crystal	symmetry	case	theory	remark	calculated lowest direct band-gap energy E_dir [eV]	observed
rhombohedral KYS₂	R3̄m, rhombohedral	+1.5% (0001) biaxial strain	HSE06@PBE	-	4.162	-
alpha-Li₃Sb	-	-	HSE06 hybrid DFT	-	2.489	Li3Sb (Fm-3m): smallest direct gap = 3.1 eV (film, optical)
tetragonal Li₂CaPbO₄	I4̄2m, tetragonal	fixed Li₂CaGeO₄ cell	RPBE	-	1.661	-
trigonal GaBPSb	P3m1, trigonal	+3% (0001) biaxial strain	r2SCAN meta-GGA	-	0.627	-
zinc-blende GaAs	F4̄3m, cubic	-1.5% (111) biaxial strain	GW (G0W0 from PBE)	-	1.325	unstrained GaAs (sphalerite, F-43m): band gap = 1.43 eV (at Γ)
cooperite (PtS)	-	ε_[001] = -1.5%, uniaxial	GW (G0W0 from PBEsol)	-	1.353	PtS (tetragonal, B17, P42/mmc): band gap = 0.64 eV (polycrystal, thermal gap, p-type)
otavite (CdCO₃)	-	-	mBJ	-	6.269	-
trigonal CsAu₃Se₂	P3̄m1, trigonal	-	HSE06@PBE	-	2.837	-
SrGaSiH	P3m1	+1% biaxial strain in the (0001) plane	PBE+D3(BJ)	-	0.951	-
wurtzite ZnS	P6₃mc, hexagonal	+3% (0001) biaxial strain	WC	-	1.928	unstrained ZnS (2H, P63mc): band gap = 3.91 eV (2 K, gap at Gamma)
half-Heusler TiPtGe	F4̄3m, cubic	-	HSE06 hybrid DFT	-	2.622	-
wurtzite ZnO	-	under an applied pressure of 12 GPa	r2SCAN meta-GGA	-	1.328	ZnO (hexagonal, P63mc) at ambient pressure: band gap = 3.3 eV
trigonal HgZn₂S₃	P3m1, trigonal	-	DFT (PBEsol)	-	0.650	-
beta-Mg₂Si	-	ε_[001] = +3%, uniaxial	DFT (PBE)	doubtful: the gap is so narrow that the bands may be crossed or inverted	1.770	unstrained Mg2Si (Fm-3m): smallest direct gap = 2.17 eV (roughly, at 77 K, by reflectivity)
fluorite-type SrCl2	Fm-3m	-	r2SCAN meta-GGA	-	5.994	band gap = 7.5 eV (Cl K and L2)
tetragonal La₂O₂Te	I4/mmm, tetragonal	+3% (001) biaxial strain	DFT (PBE)	-	2.250	-